Calculated properties

MnFe4Co5 (P2/m) / GGA-PBEsol (remark: doubtful) / density: 9.307 g/cm³ / mean distance to the nearest neighbour: 2.419 Å / lattice constant a: 5.970 Å / lattice constant b: 2.436 Å / lattice constant c: 7.302 Å / β of the conventional cell: 105.7 °
HfO5W (#38) / GGA-PBEsol / density: 7.480 g/cm³ / mean distance to the nearest neighbour: 1.909 Å / lattice constant a: 3.841 Å / lattice constant b: 3.844 Å / lattice constant c: 13.30 Å / mean distance from the Hf site to its 5 nearest neighbours: 2.026 Å
double perovskite O6Pb2SbSc, +1.5% equibiaxial strain in (001) / GGA-PBEsol / density: 8.320 g/cm³ / mean distance to the nearest neighbour: 2.170 Å / shortest distance from Sb to its first shell of neighbours: 1.969 Å / longest distance from Sb to its first shell of neighbours: 2.004 Å / strain normal to the (001) plane: -0.952 %
MnO6Sr2Ti (#123) / GGA-PBEsol / density: 5.515 g/cm³ / mean distance to the nearest neighbour: 2.058 Å / lattice constant a: 5.404 Å / lattice constant c: 3.856 Å / mean distance from the Mn site to its 6 nearest neighbours: 1.895 Å
GeMoSi3Zr (#38) / GGA-PBEsol / density: 6.319 g/cm³ / mean distance to the nearest neighbour: 2.692 Å / lattice constant a: 4.646 Å / lattice constant b: 4.692 Å / lattice constant c: 8.294 Å / mean distance from the Zr site to its 10 nearest neighbours: 2.730 Å
purple plague (Al2Au), +0.75% uniaxial deformation along [001] / GGA-PBEsol / density: 7.702 g/cm³ / mean distance to the nearest neighbour: 2.600 Å / shortest distance from Au to its first shell of neighbours: 2.600 Å / longest distance from Au to its first shell of neighbours: 2.600 Å / mean transverse strain: -0.294 %; vs expt.: unstrained Al2Au (C1, Fm-3m): density = 7.5 g/cm³
C2Zr3 (#194) / GGA-PBEsol / density: 6.401 g/cm³ / mean distance to the nearest neighbour: 2.257 Å / lattice constant a: 3.296 Å / lattice constant c: 16.42 Å / mean distance from the Zr site to its first shell of neighbours: 2.297 Å
GeInSbS4 (R3m) / rVV10 / density: 4.413 g/cm³ / mean distance to the nearest neighbour: 2.636 Å / lattice constant a: 3.894 Å / lattice constant c: 37.61 Å / mean distance from the In site to its 6 nearest neighbours: 2.702 Å
MgMnSeTe (#25) / GGA-PBEsol (remark: not the ground state) / density: 4.185 g/cm³ / mean distance to the nearest neighbour: 2.585 Å / lattice constant a: 4.325 Å / lattice constant b: 4.344 Å / lattice constant c: 6.037 Å / mean distance from the Mn site to its 4 nearest neighbours: 2.611 Å
GeN2Tl (#194) / GGA-PBEsol / density: 7.759 g/cm³ / mean distance to the nearest neighbour: 1.908 Å / lattice constant a: 3.576 Å / lattice constant c: 11.79 Å / mean distance from the Tl site to its 6 nearest neighbours: 2.387 Å
GaSi3 (Fm-3m) / GGA-PBE / density: 4.082 g/cm³ / mean distance to the nearest neighbour: 2.730 Å / lattice constant a: 6.304 Å / mean distance from the Si site to its 8 nearest neighbours: 2.730 Å
CoSiTi (#62) / GGA-PBE / density: 5.729 g/cm³ / mean distance to the nearest neighbour: 2.394 Å / lattice constant a: 6.120 Å / lattice constant b: 3.709 Å / lattice constant c: 6.891 Å / mean distance from the Ti site to its 16 nearest neighbours: 2.872 Å; vs expt.: a = 6.1 Å (powder, Guinier X-ray diffraction, on the paper's own axes)